Calculated properties

DFT-r2SCAN run on Zr2ReNi in Fm-3m finished: volume = 17.2 Å³/atom
r2SCAN+rVV10 run on Ba₂Ge₃Te in P2₁/m finished: volume = 37.0 Å³/atom
r2SCAN+rVV10 run on K₂Ag₃BH₄ in P3m1 finished: volume = 18.3 Å³/atom
DFT-r2SCAN run on In2Se3 in Imm2 finished: volume = 30.1 Å³/atom [lab value: In2Se3 (R-3m): volume = 27.85 Å³/atom (diffraction)]
DFT-r2SCAN run on Nb₂BeGe₂ in P4/mbm finished: volume = 15.6 Å³/atom
r2SCAN+rVV10 run on Ba3PbSe4 in Pm-3m finished: volume = 34.3 Å³/atom
DFT-r2SCAN run on Ti₂H in Pn3̄m finished: volume = 12.6 Å³/atom
r2SCAN+rVV10 run on SrCaAl₄As₄ in P3̄m1 finished: volume = 23.8 Å³/atom